Compound & Symmetry & System & Theory & Remark & Result & expt. \\
\hline
o-HfO$_2$ & Pca2$_1$ & -0.75% biaxial strain in the (001) plane & CHGNet 0.3.0 (machine-learned potential) & - & energy relative to the unstrained cell 1.289 meV/atom; mean in-plane stress, positive in tension -2.576 GPa & - \\
hafnium tantalum tin sulfide HfTaSnS$_6$ & P3m1 & - & MS2 & - & density of states within about 0.2 eV of the Fermi level 0.248 states/eV per atom & - \\
GaBNAs & P$\bar{6}$m2 & on the lattice of AlBNAs & PBE+D3(BJ) & - & mean distance to the nearest neighbour 1.876 Å; mean distance from the Ga site to its 3 nearest neighbours 1.876 Å & - \\
magnesium telluride MgTe$_2$ & P6$_3$/mmc & - & PBEsol & - & density of states within about 0.2 eV of the Fermi level 0.180 states/eV per atom & - \\
Ge8S2Se5Te & Pm & -2% uniaxial strain along [100] & rev-vdW-DF2 & - & lattice constant a 8.582 Å; lattice constant b 3.924 Å; lattice constant c 11.13 Å; density 5.174 g/cm³; mean distance to the nearest neighbour 2.550 Å; shortest distance from Te to its first shell of neighbours 2.765 Å & - \\
GeSnSe4 & Imma & - & MACE-MPA-0 (machine-learned potential) & - & volume 25.9 Å³/atom & - \\
MnFePt$_3$Ni$_3$ intermetallic & Pmm2 & - & PBEsol & - & net moment 1.21 μB/atom & - \\
β-PbF$_2$ & - & - & PBE & doubtful; without LO-TO splitting & top optical phonon 232 cm-1 & highest zone-centre phonon 257 cm⁻¹ (300 K, Raman scattering) \\
Co$_2$Pt$_2$PdNi intermetallic & C2/m & at 3 GPa & LDA & - & calculated band gap 0.00 eV & - \\
chromium nickel oxide Cr$_3$Ni$_9$O$_{16}$ & P$\bar{4}$m2 & - & r2SCAN & - & net moment 0.24 μB/atom & - \\
HfNb$_5$C$_3$Ge$_3$ & P3m1 & - & PET-OMat-S (machine-learned potential) & - & volume 17.6 Å³/atom & - \\
InGaPSb & Pmm2 & -1.6% biaxial strain in the (001) plane & PBE & - & lowest optical phonon at the zone centre (negative if imaginary) 51.50 cm⁻¹ & - \\
IrCu intermetallic & P$\bar{6}$m2 & +2.25% biaxial strain in the (0001) plane & PBE & - & volume 13.9 Å³/atom & - \\
AgAlTe2 & I-42d & -1.5% uniaxial strain along [100] & LDA & - & volume 28.9 Å³/atom & unstrained AgAlTe2 (I-42d): volume 29.31 Å³/atom (diffraction) \\
YScAlN3 & Imm2 & - & SCAN & - & hole mass (harmonic mean over directions) 0.431 m_e & - \\
PdSn4 & Ccce & -1.5% uniaxial strain along [001] & PBE & - & density of states within about 0.2 eV of the Fermi level 0.361 states/eV per atom; energy relative to the unstrained cell 1.180 meV/atom; uniaxial stress, positive in tension -0.592 GPa & - \\